Computed values

At the DFT (LDA) level, tetragonal Ni5PtMn2 (space group P4/mmm, tetragonal) shows a density of states N(E) averaged over approximately EF ± 0.2 eV of 1.302 states/eV per atom, a near-EF spin polarization of 23.18 % and a maximum spin magnetic moment on a single atom of 3.005 Bohr magnetons.
According to DFT-PBE, HfNiGe2Si2 (space group F222) (at 4.5 GPa) has a density of states N(E) averaged over approximately EF ± 0.2 eV of 0.552 states/eV per atom.
At the AM05 level, cubic Co2Hf (space group Fd-3m, cubic) (-1% (001) biaxial strain) shows a density of states N(E) averaged over approximately EF ± 0.2 eV of 1.333 states/eV per atom, a near-EF spin polarization of -0.65 % and a maximum spin magnetic moment on a single atom of 0.250 Bohr magnetons.
According to DFT-PBEsol, rhombohedral FeCS3 (space group R-3c, rhombohedral) has a density of states N(E) averaged over approximately EF ± 0.2 eV of 0.478 states/eV per atom.
At the DFT-PBEsol level, α-Ti (space group P63/mmc) shows a density of states N(E) averaged over approximately EF ± 0.2 eV of 1.059 states/eV per atom, an average Fermi velocity of 2.601 10⁵ m/s, a VRH shear modulus G of 44.85 GPa, a VRH-averaged elastic modulus E of 119.6 GPa, an elastic constant C11 of 179.2 GPa and an elastic constant C12 of 93.03 GPa. Experimentally, it has a shear modulus of 43 GPa (α hcp), a Young's modulus of 115.7 GPa (isotropic), a C11 of 162.4 GPa (single crystal, 300 K) and a C12 of 90 GPa (experimental value quoted from Landolt-Börnstein).
At the revPBE level, tetragonal HfGeN2 (space group P4/mmm, tetragonal) shows a density of states N(E) averaged over approximately EF ± 0.2 eV of 0.349 states/eV per atom, an average Fermi velocity of 6.918 10⁵ m/s, a VRH shear modulus G of 81.05 GPa, a VRH-averaged elastic modulus E of 211.3 GPa, an elastic constant C11 of 300.7 GPa and an elastic constant C12 of 123.5 GPa.
According to DFT-PBE, Ca3La3CdPb (space group R-3m) has a density of states N(E) averaged over approximately EF ± 0.2 eV of 1.133 states/eV per atom.
At the DFT-PBE level, cubic TaGe (space group Fm-3m, cubic) (with the lattice vectors of HfGe) shows a density of states N(E) averaged over approximately EF ± 0.2 eV of 0.674 states/eV per atom, a VRH shear modulus G of 46.89 GPa, a VRH-averaged elastic modulus E of 120.6 GPa, an elastic constant C11 of 224.9 GPa, an elastic constant C12 of 28.78 GPa and an elastic constant C44 of 27.19 GPa.
According to DFT (LDA), trigonal PtTi2Se2Te4 (space group P3m1, trigonal) (-4.5% [11-20] uniaxial strain) has a density of states N(E) averaged over approximately EF ± 0.2 eV of 0.502 states/eV per atom.
At the DFT-PBEsol level, trigonal NiCrSe2 (space group P-3m1, trigonal) (at a pressure of 2.5 GPa) shows a density of states N(E) averaged over approximately EF ± 0.2 eV of 0.615 states/eV per atom, an average Fermi velocity of 3.376 10⁵ m/s, a near-EF spin polarization of 52.81 % and a maximum spin magnetic moment on a single atom of 2.660 Bohr magnetons.
At the DFT (LDA) level, monoclinic CuAgLiTe2 (space group C2/m, monoclinic) shows a density of states N(E) averaged over approximately EF ± 0.2 eV of 0.355 states/eV per atom.
At the DFT-PBEsol level, monoclinic Ti2Ta2CN (space group Pm, monoclinic) shows a density of states N(E) averaged over approximately EF ± 0.2 eV of 0.506 states/eV per atom.
At the DFT (LDA) level, hexagonal NbYSe2Te2 (space group P-6m2, hexagonal) shows a density of states N(E) averaged over approximately EF ± 0.2 eV of 0.961 states/eV per atom.
At the DFT-PBEsol level, Zr4Si3Ge (space group P2/m) (on the lattice of Ti4Si3Ge) shows a density of states N(E) averaged over approximately EF ± 0.2 eV of 0.351 states/eV per atom.
At the DFT-PBE level, orthorhombic Bi2TiZr2Mg (space group Immm, orthorhombic) shows a density of states N(E) averaged over approximately EF ± 0.2 eV of 0.658 states/eV per atom.
At the PBE+D3 level, a 2D sheet of SnCuO2 (remark: doubtful) shows a density of states N(E) averaged over approximately EF ± 0.2 eV of 0.238 states/eV per atom.
According to DFT-PBEsol, tetragonal VTi2Hf2N5 (space group I4/mmm, tetragonal) (+2% (001) biaxial strain) has a density of states N(E) averaged over approximately EF ± 0.2 eV of 0.514 states/eV per atom, a strain energy Es of 16.30 meV/atom and an average in-plane stress (tensile positive) of 12.45 GPa.
According to DFT (LDA), a 2D sheet of TaS2 (biaxially strained in plane by +1.6%) has a density of states N(E) averaged over approximately EF ± 0.2 eV of 0.716 states/eV per atom.
At the SCAN level, rhombohedral Fe2LaPbO6 (space group R32, rhombohedral) shows a density of states N(E) averaged over approximately EF ± 0.2 eV of 0.246 states/eV per atom, a near-EF spin polarization of -19.96 % and a maximum spin magnetic moment on a single atom of 3.465 Bohr magnetons.
According to DFT (LDA), tetragonal ZrHfAs3Se (space group P4mm, tetragonal) (+3% (110) biaxial strain) has a density of states N(E) averaged over approximately EF ± 0.2 eV of 0.202 states/eV per atom, a strain energy Es of 26.88 meV/atom and an average in-plane stress (tensile positive) of 7.279 GPa.
At the PBE+SOC level, trigonal NbTiC (space group P3m1, trigonal) (-1.5% (0001) biaxial strain) shows a density of states N(E) averaged over approximately EF ± 0.2 eV of 0.965 states/eV per atom and an average Fermi velocity of 2.562 10⁵ m/s.
At the DFT-PBE level, hexagonal Cu4Zr3Ge2 (space group P-62m, hexagonal) (+1% [1-100] uniaxial strain) shows a density of states N(E) averaged over approximately EF ± 0.2 eV of 0.376 states/eV per atom.
At the DFT (r2SCAN) level, NiAs (space group F-43m) shows a density of states N(E) averaged over approximately EF ± 0.2 eV of 0.774 states/eV per atom and a total energy with respect to the P63/mmc structure of 326.0 meV/atom.
According to DFT-PBEsol, orthorhombic Cu2C (space group Pnnm, orthorhombic) has a density of states N(E) averaged over approximately EF ± 0.2 eV of 0.475 states/eV per atom.
According to DFT-PBEsol, hexagonal ZnZrP (space group P-62m, hexagonal) (+1.2% [0001] uniaxial strain) has a density of states N(E) averaged over approximately EF ± 0.2 eV of 0.558 states/eV per atom, a strain energy Es of 1.062 meV/atom and a uniaxial stress (tension positive) of 1.630 GPa.
According to DFT-PBE, a 2D sheet of WS2 (+1.5% uniaxial strain along the shortest lattice vector) has a density of states N(E) averaged over approximately EF ± 0.2 eV of 0.299 states/eV per atom, a strain energy Es of 1.930 meV/atom and a σ2D (uniaxial, tensile positive) of 1.460 N/m.
At the DFT (LDA) level, tetragonal ZrS (space group P4/nmm, tetragonal) (-2.25% (001) biaxial strain) shows a density of states N(E) averaged over approximately EF ± 0.2 eV of 0.650 states/eV per atom.
At the DFT-PBEsol level, Au (space group Fm-3m) shows a density of states N(E) averaged over approximately EF ± 0.2 eV of 0.285 states/eV per atom, an average Fermi velocity of 13.35 10⁵ m/s, a VRH shear modulus G of 25.37 GPa, a VRH-averaged elastic modulus E of 72.58 GPa, an elastic constant C11 of 192.8 GPa and an elastic constant C12 of 164.7 GPa. In experiments on it, the shear modulus is 27 GPa (approximate value), the Young's modulus is 80 GPa (fcc, 298 K), the C11 is 186 GPa (single crystal, 298 K, adiabatic) and the C12 is 163 GPa (fcc, 298 K).
According to PW91, rhombohedral IrRu (space group R-3m, rhombohedral) has a density of states N(E) averaged over approximately EF ± 0.2 eV of 0.895 states/eV per atom and an average Fermi velocity of 7.078 10⁵ m/s.
According to DFT-PBEsol, tetragonal Ta2NaKS6 (space group P4/mmm, tetragonal) (remark: doubtful) has a density of states N(E) averaged over approximately EF ± 0.2 eV of 0.304 states/eV per atom.
According to DFT-PBEsol, monoclinic Nb5Zr (space group P2/m, monoclinic) (+1.5% [010] uniaxial strain) has a density of states N(E) averaged over approximately EF ± 0.2 eV of 1.513 states/eV per atom.
According to DFT-PBEsol, monoclinic Cu2AgCo (space group C2/m, monoclinic) (+2% (001) biaxial strain) has a density of states N(E) averaged over approximately EF ± 0.2 eV of 0.960 states/eV per atom, an average Fermi velocity of 2.698 10⁵ m/s, a near-EF spin polarization of -65.55 % and a maximum spin magnetic moment on a single atom of 1.598 Bohr magnetons.